DFT results

| Crystal | Space group | Method | Mean atomic volume [Å3/atom] | experimental value |
|---|---|---|---|---|
| Ti6Fe7Zn5 | P63/mmc | r2SCAN meta-GGA | 13.9 | - |
| tetragonal Bi1 Pd6 Se2 | I4mm | r2SCAN meta-GGA | 18.5 | - |
| orthorhombic Cr1 Si2 Ti1 | Pbam | r2SCAN meta-GGA | 13.3 | - |
| triclinic Br1 Fe9 H4 O15 | P1 | r2SCAN+U+rVV10 | 11.6 | - |
| AgSi3As5 | P63mc | r2SCAN+rVV10 | 22.0 | - |
| cubic Mg9 N2 Te6 | Fm-3m | r2SCAN+rVV10 | 25.1 | - |
| triclinic Mo1 Ni1 O3 | P-1 | r2SCAN meta-GGA | 10.3 | - |
| tetragonal Si2 W5 | I4/mmm | r2SCAN meta-GGA | 14.8 | - |
| Ti3S4F | P1 | r2SCAN+rVV10 | 17.0 | - |
| triclinic Si1 Te3 Ti1 | P-1 | r2SCAN meta-GGA | 30.1 | - |
| monoclinic Ga2 Ge3 Ru1 Ti3 | P21 | r2SCAN meta-GGA | 16.7 | - |
| CuO | C2/c | r2SCANh | 9.9 | CuO (Cc): volume 10.19 Å³/atom (diffraction) |